| formula | symmetry | case | theory | result | measured |
|---|---|---|---|---|---|
| HfZrSe4 | R-3m | point defect V_{Zr} (q = 0), 24-atom supercell | DFT-PBE | average DOS within approximately ±0.4 eV of the Fermi level 0.187 states/eV per atom | - |
| NiSi2 | Fm-3m | neutral Si vacancy, 24-atom cell | DFT-PBEsol | average DOS within approximately ±0.4 eV of the Fermi level 0.276 states/eV per atom | - |
| ReRu | P3m1 | - | DFT-PBE | average DOS within approximately ±0.4 eV of the Fermi level 0.779 states/eV per atom | - |
| MnRhAs | P-62m | - | SCAN | average DOS within approximately ±0.4 eV of the Fermi level 0.507 states/eV per atom; spin polarization near E_F -22.50 %; largest local spin magnetic moment μ_spin 3.734 μB | ordered moment = 3.55 μB (for Mn, roughly, at 6 K, by neutron diffraction) |